DFT results

ZrCl3 (space group P63/mcm, No. 193)
functional: vdW-DF3-opt2
magnetic moment per atom: 0.00 μB per atom

half-Heusler HfNiSn (space group F-43m, No. 216)
functional: BLYP
unit cell dimension a: 6.208 angstrom
expt.: a = 6.076 Å (laboratory powder XRD)

ilmenite FeTiO3
functional: r2SCANh
remark: in its own antiferromagnetic order
magnetic moment per atom: 0.00 μB per atom

NaAlGe (space group P4/nmm)
functional: B3LYP
ΔE_f: -0.31 eV atom⁻¹

rock-salt MnO
functional: B3LYP
top Γ-point phonon frequency ν_max with the long-range dipole-dipole (LO-TO) correction: 525 cm-1
zone-centre longitudinal optic mode frequency: 525 cm-1
expt.: zone-centre LO phonon 570 cm⁻¹ (reflectance)

Tl6SI4 (space group P4/mnc, No. 128)
functional: DFT (PBEsol)
length of lattice vector c: 9.564 angstrom
expt.: a = 9.176, c = 9.588 Å (293 K, diffraction)

cubic SrF2
functional: rVV10
TO phonon frequency at Γ: 220 cm-1
expt.: zone-centre TO phonon 217 cm⁻¹ (fluorite, F1u mode, infrared)

rhombohedral Sb2Te3 (space group R-3m, No. 166)
functional: r2SCAN meta-GGA
compression modulus: 18 GPa
expt.: bulk modulus 40 GPa (equation of state with B' = 4.0)